ordered Si0.5Ge0.5 [P-3m1, trigonal] ((11-20) biaxial strain, ε = +1.6%) was studied in Tersoff (force field), where its lowest zone-centre optic mode frequency (negative when imaginary) equals 142.8 cm^-1.
Within DFT (PBEsol), an ultrathin sheet of cadmium(II) chloride (+2% in-plane uniaxial strain perpendicular to the shortest lattice vector) is found to have a strain energy per atom of 1.033 meV atom⁻¹ and a uniaxial membrane stress (negative in compression) of 0.533 N/m.
B2 CoTi [Pm-3m, cubic] was studied in RPBE (remark: doubtful), where its N(E) within ~0.2 eV of EF equals 0.832 states/eV per atom and its near-EF spin polarization equals 55.57 %.
Within DFT (r2SCAN), MnFe2Ni3 [C2/m, monoclinic] ((100) biaxial strain, ε = -0.5%) is found to have a magnetic moment of 1.82 μB per atom.
Fe3Co2Ni [P4/mmm] (+3% biaxial strain in the (001) plane) was studied in DFT (r2SCAN), where its magnetic moment equals 2.24 μB per atom.
PdAu4Cu3Sn4 [C2/m, monoclinic] ([010] axis strained uniaxially by +0.8%) was studied in DFT-LDA, where its V/N equals 17.5 Å3/atom.
Within DFT (PBEsol), MgZn2S2Se [P3m1, trigonal] is found to have a V/N of 21.4 Å3/atom.
Within MACE-MPA-0 (machine-learned potential), Pt2NBr [P-4m2] (remark: doubtful: it relaxed to a cell whose proportions differ from the given one's by over 8%) is found to have a Hill-averaged shear modulus GH of 15.13 GPa, a Young's modulus (Voigt–Reuss–Hill average) of 42.65 GPa, an elastic stiffness coefficient c11 of 104.9 GPa, an elastic stiffness coefficient c12 of 35.70 GPa, an elastic stiffness coefficient c13 of 89.92 GPa and an elastic stiffness coefficient c33 of 185.8 GPa.
3R-tungsten disulphide [R3m, rhombohedral] ((10-10) biaxial strain, ε = +1%) was studied in PBE+D3(BJ), where its V/N equals 17.7 Å3/atom. In the lab, unstrained WS2 (R3m) shows a volume of 17.74 Å³/atom (diffraction).
Within PET-OMAD-S+D3(BJ) (machine-learned potential), HfPtSi [F-43m, cubic] ([001] axis strained uniaxially by +2%) is found to have a V/N of 18.0 Å3/atom. Experimentally, unstrained HfPtSi (Pnma) has a volume of 15.91 Å³/atom (diffraction).
HfW3C2 [P63/mmc, hexagonal] ((0001) biaxial strain, ε = -1%) was studied in DFT (PBEsol), where its N(E) within ~0.4 eV of EF equals 0.695 states/eV per atom, its strain energy per atom equals 3.563 meV atom⁻¹ and its half-trace of the in-plane stress tensor (compression negative) equals -4.313 GPa.
tausonite (STO) (+4.5% biaxial strain in (001), no Poisson relaxation) was studied in hybrid DFT (HSE06), where its calculated direct gap Eg,dir equals 3.478 eV. In the lab, unstrained SrTiO3 (cubic perovskite, Pm-3m) shows a smallest direct gap of 3.77 eV (single crystal, 300 K, spectroscopic ellipsometry).